DFT-PBE gives PtAuSn2 (P-3m1, trigonal) a density of electronic states g(E) within roughly 0.4 eV on either side of the Fermi level of 0.418 states/eV per atom.
DFT (LDA) predicts that a sheet of TiSn4S10 (C2/m) (2 layers) has an EA of 6.12 eV.
SCAN predicts that Heusler TiCo2Sn (Fm-3m, cubic) has a density of electronic states g(E) within roughly 0.4 eV on either side of the Fermi level of 0.213 states/eV per atom, a spin polarization near E_F of 84.54 % and a maximum spin magnetic moment on a single atom of 1.216 μ_B. Experiment gives TiCo2Sn (Fm-3m) an ordered moment of 1.03 μB (for Co, Moment per Co).
PW91 predicts that the (100) surface of HfZrSi2 (Pmn21) (3.8 Å film) (remark: doubtful: it includes the strain energy of another functional's geometry) has a surface formation energy of 1.93 J/m2.
HSEsol predicts that a (100) slab of CaBGeP (~8 Å thick, indexed on the ordered crystal's axes, outermost Ge replaced by Zr) has a calculated energy band gap of 0.45 eV.
DFT-PBE gives Ru2IrCo (I4/mmm) an enthalpy of formation of 0.07 eV per atom.
DFT-PBE predicts that Ir2PtNiSi4 (Pm, monoclinic) has a density of electronic states g(E) within roughly 0.4 eV on either side of the Fermi level of 0.240 states/eV per atom.
HSEsol predicts that In2AlPAs2 (P3m1) has a calculated minimum vertical band gap of 1.037 eV.
DFT-PBE gives a sheet of MoS2 a valence band maximum below the vacuum level of 5.95 eV.
PW91 predicts that a (010) slab of TiGeSi (with a thickness of about 8 Å, orientation given in the ordered crystal's own axes) has a density of electronic states g(E) within roughly 0.2 eV on either side of the Fermi level of 0.578 states/eV per atom.
hybrid DFT (HSE06) gives Vac_Se^× in a sheet of GaSe (periodic cell with 36 atoms) (remark: doubtful) a valence band maximum below the vacuum level of 5.93 eV.
DFT-PBEsol gives the (1 1 0) surface plane of TiO2(B) (film thickness 3.6 Å) an average nearest-neighbour interatomic distance of 1.812 angstrom, a geometric slab thickness excluding atomic radii of 2.938 angstrom and a shortest nearest-neighbor distance of 1.778 angstrom.
DFT-PBEsol predicts that Zr_Y in YSc2InN4 (I-4m2, tetragonal) (on 1 of 4 sublattice sites) has a unit cell dimension a of 4.602 angstrom, a lattice parameter c of 9.217 angstrom, an average nearest-neighbor distance at the 6-coordinate dopant site of 2.248 angstrom and a ΔV/V (per-atom volumes) of -1.394 %.
SevenNet-0 (machine-learned potential) predicts that Vac_Sb^× in zinc-blende InSb (Sb-rich case, periodic cell with 32 atoms) has an E_f of 1.43 eV.
PW91 predicts that the (010) surface of Al3PAs2 (Imm2) (6.0 Å film) has an EA of 5.09 eV.
DFT (LDA) gives a nanosheet of 3R-MoSSe (R3m, rhombohedral) (thickness 1 layer) (remark: doubtful) an EA of 4.35 eV.